Simulation summary

Formula	Symmetry	System	Theory	Remark	Result	expt.
delafossite YCuO₂	R3̄m, #166	-	GGA-PBEsol	-	low-frequency dielectric constant 10.9	-
ScCoNiO₄	Pmc2₁, #26	-	PBE+U	-	magnetic moment per atom 0.57 μB per atom	-
IrSb₃	Im3̄, #204	-0.8% uniaxial deformation along [111]	r²SCAN	-	average volume per atom 25.3 Å^3/atom	unstrained IrSb3 (Im-3): volume = 24.76 Å³/atom (diffraction)
LuNi₂Si₂	I4/mmm, #139	-	MS2	-	average DOS within approximately ±0.2 eV of the Fermi level 0.613 states/eV per atom	-
Pb₃STe₂	P3̄m1, #164	-	GGA-PBE	-	Hill-averaged shear modulus GH 24.88 GPa; Young's modulus (Voigt–Reuss–Hill average) 62.45 GPa; single-crystal elastic constant C11 73.57 GPa; single-crystal elastic constant C12 22.69 GPa; single-crystal elastic constant C13 31.95 GPa	-
KCuO	C2/c, #15	under 2.5 GPa	MACE-MPA-0 (machine-learned potential)	-	average volume per atom 19.0 Å^3/atom	KCuO (I-4m2) at ambient pressure: volume = 19.82 Å³/atom (diffraction)
Sb₂SiO₅	Cmc2₁, #36	-	GGA-PBE	-	directionally averaged hole effective mass (harmonic mean) 2.056 m_0	-
wurtzite SiGe	P63mc	-	r²SCAN+SOC	doubtful: it includes the strain energy of another functional's geometry	energy relative to the P21 phase 17.00 meV/atom	-
B₄N₃P	P6̄m2, #187	-	MACE-MPA-0+D3(BJ) (machine-learned potential)	-	Hill-averaged shear modulus GH 57.50 GPa; Young's modulus (Voigt–Reuss–Hill average) 154.0 GPa; single-crystal elastic constant C11 675.6 GPa; single-crystal elastic constant C12 396.9 GPa; single-crystal elastic constant C13 -10.53 GPa; single-crystal elastic constant C33 91.71 GPa	-
SnPtS₂Se₂	-	nanosheet, under an in-plane biaxial strain of +2.4%	HSEsol	doubtful	electron affinity 4.92 eV	-
Ca₃BaO	Pm3̄m, #221	-	GGA-PBEsol	-	mass per unit volume 3.113 g/cm³; average distance from each atom to its closest neighbor 2.850 Å; a 5.264 Å; mean distance between the barium site and the 12 closest atoms 3.723 Å	-
ordered KTa₀.₅Nb₀.₅O₃	P4/mmm, #123	-	LDA	-	mean high-frequency relative permittivity 5.965	-
Mo₃Fe₃AlGe	Pm, #6	+2.4% equibiaxial strain in (010)	GGA-PBE	-	largest Fe–ligand distance in the first coordination shell 2.951 Å; out-of-plane strain ε⊥ for the (010) orientation -1.626 %	-
YCrO3	Pnma	-	GGA-PBEsol	not the ground state	a 5.525 Å; b-axis length 7.491 Å; c 5.196 Å; mass per unit volume 5.834 g/cm³; average distance from each atom to its closest neighbor 2.023 Å; smallest first-neighbour distance of oxygen 1.966 Å	a = 5.244, b = 5.524, c = 7.536 Å (orthorhombic distorted perovskite, ceramic, 300 K, Pbnm setting, powder XRD, on the paper's own axes), density = 5.746 g/cm³ (perovskite, from unit-cell volume)
ordered Mg₀.₅Hg₀.₅S	R3m, #160	-	GGA-PBEsol	doubtful	mean high-frequency relative permittivity 6.918; directionally averaged long-wavelength refractive index 2.630	-
ordered ZnS₀.₃₇₅Se₀.₃₇₅Te₀.₂₅	P3m1, #156	-	GGA-PBE	-	average volume per atom 23.7 Å^3/atom	-
Li₂OsFeN₆	R3̄, #148	-	r²SCAN+rVV10	-	calculated band gap Eg 0.00 eV	-
FeTe	F4̄3m, #216	-	SevenNet-0 (machine-learned potential)	not the ground state	energy relative to the P63/mmc phase 249.0 meV/atom	-
RhIrO₄	Cmmm, #65	under 4 GPa	GGA-PBEsol	-	calculated band gap Eg 0.00 eV	-
GdFeInO₄	I4mm, #107	-	GGA-PBEsol	-	mass per unit volume 7.611 g/cm³; average distance from each atom to its closest neighbor 2.070 Å; a 3.817 Å; c 11.74 Å; mean distance between the iron site and the 4 closest atoms 1.909 Å	-
CdMnS₂	Cm, #8	-	GGA-PBEsol	-	highest spin moment of any atom 3.902 Bohr magnetons	-
CdMnSSe	Cm, #8	-	GGA-PBEsol	-	a 15.13 Å; b-axis length 4.122 Å; c 7.136 Å; mass per unit volume 4.712 g/cm³; average distance from each atom to its closest neighbor 2.460 Å; lattice angle β of the conventional cell 118.1 °	-
Mn4Sb2O9	Pbam	-	PBE+U	-	highest spin moment of any atom 4.250 Bohr magnetons	-
MnPdCoPt5	Pmm2	-	GGA-PBEsol	-	E_form -0.14 eV atom⁻¹	-